Task: estimate the r2SCAN meta-GGA result for Zr3Fe5Co3Al (R3m).
Answer: formation energy -0.22 eV per atom

Q: What does r2SCAN meta-GGA give for IrB (Pnma, No. 62)?
A: The formation energy is -0.25 eV per atom.

Q: What does r2SCAN meta-GGA give for Hf21TlSn3GeC14Sb10 (R3, No. 146)?
A: The formation energy is -0.77 eV per atom.

Q: What does r2SCAN meta-GGA give for TaIO5 (Pm, No. 6)?
A: The formation energy is -1.60 eV per atom.

Task: estimate the HSEsol result for Cu12Cd6ThGe5Te24 (C2, No. 5).
Answer: formation energy -0.31 eV per atom

Task: estimate the vdW-DF-cx result for hexagonal GeSb4Te7 (P-3m1).
Answer: formation energy -0.12 eV per atom
Experiment gives GeSb4Te7 (P-3m1) a formation enthalpy of -135.32 kJ/mol (layered tetradymite-like, 298 K, silver-saturated, extrapolated from 455-505 K, EMF of galvanic cells).

Q: What does r2SCAN meta-GGA give for Bi2NiO4 (P42/mbc, No. 135)?
A: The formation energy is -1.22 eV per atom.

Q: What does r2SCAN meta-GGA give for MoPtSi (Pnma, No. 62)?
A: The formation energy is -0.50 eV per atom.

Task: estimate the HSE06 hybrid DFT result for ZrIrSb (F-43m).
Answer: formation energy -1.22 eV per atom

Q: What does r2SCAN+rVV10 give for Ca3HgSn2As2Se2 (P-3m1, No. 164)?
A: The formation energy is -1.21 eV per atom.

Q: What does r2SCAN meta-GGA give for La2Zr2O7 (Fd-3m, No. 227)?
A: The formation energy is -3.81 eV per atom.
In experiments on it, the formation enthalpy is -4102 kJ/mol (powder, 298 K, high-temperature oxide melt drop solution calorimetry).

Task: estimate the r2SCAN meta-GGA result for rhombohedral Zn2GeO4.
Answer: formation energy -1.75 eV per atom

Task: estimate the r2SCAN meta-GGA result for KVO3·H2O (P212121, No. 19).
Answer: formation energy -1.97 eV per atom

Q: What does r2SCAN+rVV10 give for LiW3Si6 (P4/nmm, No. 129)?
A: The formation energy is -0.25 eV per atom.

Task: estimate the r2SCAN meta-GGA result for Sc15VRu8OsPt7 (R3m).
Answer: formation energy -0.92 eV per atom

Task: estimate the r2SCAN meta-GGA result for KSrPtRuO6 (P21/m, No. 11).
Answer: formation energy -1.52 eV per atom

Q: What does HSE06 hybrid DFT give for Rb3B3O7 (P-1)?
A: The formation energy is -2.06 eV per atom.

Task: estimate the r2SCAN meta-GGA result for In2GaAlAs4 (P2221).
Answer: formation energy -0.46 eV per atom

Task: estimate the r2SCAN+rVV10 result for RbAl7O2N6 (Pnma, No. 62).
Answer: formation energy -1.91 eV per atom

Q: What does r2SCAN+rVV10 give for InSbS (P3m1)?
A: The formation energy is -0.42 eV per atom.

Q: What does r2SCAN meta-GGA give for CsTlP2S6 (Pmmn, No. 59)?
A: The formation energy is -0.63 eV per atom.

Q: What does r2SCAN meta-GGA give for W9Al (P4/m, No. 83)?
A: The formation energy is 0.04 eV per atom.

Q: What does r2SCAN meta-GGA give for AlHfTaO6 (P42nm)?
A: The formation energy is -3.36 eV per atom.

Q: What does r2SCAN+rVV10 give for NaCaAlAs2 (Cmc21, No. 36)?
A: The formation energy is -0.91 eV per atom.

Q: What does r2SCAN meta-GGA give for Cu4Mg7InAl4Se16 (P-4, No. 81)?
A: The formation energy is -1.01 eV per atom.

Task: estimate the r2SCAN meta-GGA result for Y(AsF6)(BF4)2 (P21/m, No. 11).
Answer: formation energy -3.11 eV per atom

Q: What does r2SCAN+rVV10 give for Ta15NbW16O87Te (Cm, No. 8)?
A: The formation energy is -2.61 eV per atom.

Task: estimate the HSE06 hybrid DFT result for BaGa2Te4 (I422).
Answer: formation energy -0.94 eV per atom

Task: estimate the r2SCAN meta-GGA result for LaLu5Mg4Ga2HfGe3O24 (C2, No. 5).
Answer: formation energy -3.01 eV per atom

Task: estimate the r2SCAN+rVV10 result for CsBiMgTeO6 (P312, No. 149).
Answer: formation energy -1.69 eV per atom

Task: estimate the r2SCAN+rVV10 result for CdIn2GeN4 (I-4, No. 82).
Answer: formation energy -0.12 eV per atom

Q: What does r2SCAN meta-GGA give for CaRuAl (Imma)?
A: The formation energy is -0.31 eV per atom.